## CdAl4As4S [R3m], +1% biaxial strain in the (10-10) plane, other dimensions held
DFT-PBEsol results
remark: without LO-TO splitting
highest phonon wavenumber at q = 0 (without LO–TO splitting): 435 cm^-1

## Ag2LuGaSe2Te2 [C2]
DFT-PBEsol results
electron effective mass: 0.17 m_e

## Mg2BeHgZn2Te6 [C2]
DFT-r2SCAN results
remark: without LO-TO splitting
highest phonon wavenumber at q = 0 (without LO–TO splitting): 420 cm^-1

## Ru2PdSi2 [P4/mbm]
r²SCAN+rVV10 results
electronic density of states near the Fermi level (within about 0.2 eV): 0.538 states/eV per atom

## Hf2WS3Te3 [P3m1]
EV93 results
calculated E_gap: 0.00 eV

## Pb3SnSe4 [Cmmm]
optB88-vdW results
calculated direct band gap: 0.242 eV

## Y2N [I41/amd]
DFT-r2SCAN results
lowest zone-center optical phonon frequency (negative if imaginary): 129.8 cm^-1

## Zr5Zn [P4/mmm]
DFT-PBEsol results
lowest zone-center optical phonon frequency (negative if imaginary): 62.85 cm^-1
ρph(300 K) in the ab plane: 53.38 micro-ohm cm
300 K lattice-scattering resistivity along c: 136.7 micro-ohm cm
EPC constant λ: 0.937
conduction-electron mean free path at 300 K: 1.863 nm

## zircon-type hafnium(IV) silicate
DFT-HSE06 results
calculated E_gap: 6.78 eV
measured: HfSiO4 (amorphous): band gap 6.0 eV

## Lu6Pb3O2 [I4/mmm]
DFT-r2SCAN results
electronic density of states near the Fermi level (within about 0.4 eV): 0.449 states/eV per atom

## WTiMo2Te8 [Pmm2], at 1 GPa
r²SCAN+rVV10 results
cell length a: 3.561 Å
b-axis length: 13.75 Å
unit-cell parameter c: 6.200 Å
density ρ: 7.899 g cm⁻³
average nearest-neighbor distance ⟨dNN⟩: 2.722 Å
shortest W–neighbor distance in the first coordination shell: 2.722 Å

## Ca3Mg2Cu2As4 [P-3m1]
HLE17 results
electron effective mass: 0.44 m_e

## InS [P-6m2]
PBEsol+D3 results
calculated direct band gap: 0.715 eV
measured: InS (β, orthorhombic): smallest direct gap 2.58 eV

## Sn5Ge4Si [Imm2], at 4 GPa
DFT-r2SCAN results
distance from Sn to its farthest first-shell neighbor: 2.724 Å
ΔV/V0: -6.106 %

## ZnPb3O4 [Pmm2]
DFT-r2SCAN results
remark: doubtful: it includes the strain energy of another functional's geometry
heat of formation: -1.22 eV/atom

## Sc2MnAgC [P4/mmm]
DFT-HSE06 results
volume per atom: 16.7 Å3/atom

## Cd3HgTl4Cl4 [I-42m], +2.4% biaxial strain in the (001) plane
DFT-r2SCAN results
remark: doubtful
electronic density of states near the Fermi level (within about 0.4 eV): 0.088 states/eV per atom

## Lu3As2S [P-3m1]
DFT-HSE06 results
heat of formation: -1.82 eV/atom

## LiLa2CuO2S2 [P-4m2]
r²SCAN+D4 results
remark: without LO-TO splitting
highest phonon wavenumber at q = 0 (without LO–TO splitting): 490 cm^-1

## HfZr2Rh6Ga3 [Immm], at 2.5 GPa
SevenNet-0 (machine-learned potential) results
lowest zone-center optical phonon frequency (negative if imaginary): 62.33 cm^-1

## nickel arsenide sulfide (NiAsS) [Pmn21]
DFT-r2SCAN results
resistivity ρ at 300 K: 25.4 micro-ohm cm

## chalcopyrite AgGaS2 [I-42d], +1.5% uniaxial strain along [001]
WC results
strain energy: 0.457 meV atom⁻¹
axial stress under uniaxial loading (tensile positive): 0.494 GPa

## tungsten mononitride (WN) [Pnma]
DFT-r2SCAN results
volume per atom: 10.2 Å3/atom
measured: WN (P-6m2): volume 10.23 Å³/atom (diffraction)

## Cu2AsTe [P-6m2]
DFT-PBEsol results
resistivity ρ at 300 K: 15.4 micro-ohm cm